Task: estimate the G0W0 from r²SCAN, before the exciton result for rutile TiO2 (space group P42/mnm).
Answer: calculated fundamental gap from G0W0 without electron–hole interaction 3.43 eV

Task: estimate the r²SCAN result for orthorhombic Sc3Co2Si3 (space group Cmcm).
Answer: ΔEf -0.80 eV atom⁻¹

Task: estimate the r²SCAN+rVV10 result for monoclinic Bi3InSn2Se8 (space group C2/m).
Answer: ΔEf -0.46 eV atom⁻¹

Q: What does the study of adsorption in HSE06+D4 (starting from r²SCAN's structures) give for rhombohedral Li2Cd3O4(10-17) (space group R-3m) (slab: large) (remark: at this coverage)?
A: The energy of adsorption of hydrogen from D4-corrected HSE06 is -0.37 eV.

Task: estimate the r²SCAN result for orthorhombic Mg2CdO3 (space group Immm).
Answer: calculated band gap Eg 2.43 eV

Task: estimate the HSE result for a neutral O vacancy in alpha-LiGaO2 (space group R-3m).
Answer: M_tot(with vacancy) − M_tot(pristine) 0.00 μ_B

Task: estimate the r²SCAN result for monoclinic Fe7Al3 (space group C2/m).
Answer: V/N 12.3 Å³/atom

Q: What does r²SCAN+rVV10 give for trigonal Tm3P2 (space group P-3m1)?
A: The area-normalized exfoliation energy is 135.43 meV/Å².

Task: estimate the HSE06 with spin-orbit coupling result for trigonal BaMg2Sb2 (space group P-3m1).
Answer: calculated band gap Eg 1.14 eV

Q: What does r²SCAN, against HSE06's band edges give for Cu_i in tetragonal Ga2SiSe (space group I-42d)?
A: The donor ionization energy is 0.05 eV and the deepest defect energy level (above the VBM or below the CBM, whichever is closer) is 0.05 eV.

Q: What does HSE give for gamma-TeO2 (space group P212121) (remark: without LO-TO splitting)?
A: The highest-frequency Γ mode without LO–TO splitting is 843 1/cm.
Experiment gives TeO2 (P41212) a highest zone-centre phonon of 786 cm⁻¹ (at 85 K, by Raman scattering, on a single crystal).

Q: What does r²SCAN give for rhombohedral Zr2Nb3Re (space group R-3m)?
A: The bulk modulus B is 170 GPa.